Computed values

1. ordered Ga0.75Al0.25N(11-20) (P3m1), 8.0 Å film: DFT (PBE) calculated electronic band gap 1.78 eV [experiment: Ga0.75Al0.25N (alloy, amorphous): optical gap = 4.1 eV (film, from transmission cutoff near 300 nm, UV-visible transmission)]
2. ordered In0.5Ga0.25Al0.25Sb(11-20) (R3m), 4.6 Å film: DFT (PBE) calculated electronic band gap 1.12 eV
3. Ag2Se(100) (Cmcm), 6.8 Å film: HSE06@PBE calculated electronic band gap 1.85 eV [experiment: bulk Ag2Se (phase not stated): band gap = 0.15 eV (298 K, direct)]
4. ordered Ge0.2Si0.8(100) (C2/m), 16.9 Å film, hydrogen-capped: HSE06@PBE calculated electronic band gap 1.50 eV [experiment: Ge0.2Si0.8 (alloy, amorphous): optical gap = 1.62 eV (film, hydrogenated (a-Si1-xGex:H), glow discharge)]
5. Ga2AlP3(11-20) (P3m1), 3.9 Å film: HSE06@PBE calculated electronic band gap 2.78 eV
6. SnPbSe2 (P4/mmm): AM05 calculated electronic band gap 0.00 eV
7. Zr2O2STe(100) (P21), 5.8 Å film: HSE06@PBE calculated electronic band gap 2.03 eV
8. wurtzite GaP: HSE06@PBE calculated electronic band gap 2.15 eV [experiment: GaP (P63mc): band gap = 2.19 eV (nanostructure, film, 10 K, photoluminescence excitation)]
9. ordered In0.5Ga0.5P0.5Sb0.5(11-20) (P3m1), 8.4 Å film: HSE06+D3(BJ) calculated electronic band gap 1.73 eV
10. RbLaCl4(11-20) (R-3m), 10.2 Å film: PBE0@PBE (remark: doubtful) calculated electronic band gap 8.35 eV
11. KInTe2 (I4/mcm): r2SCAN meta-GGA calculated electronic band gap 1.36 eV
12. BiSbSe2Te (C2/m), isolated sheet, 1 layer: vdW-DF-cx calculated electronic band gap 0.99 eV [experiment: bulk BiSbSe2Te (tetradymite solid solution, R-3m): band gap = 0.3 eV (77 K, scanning tunneling spectroscopy)]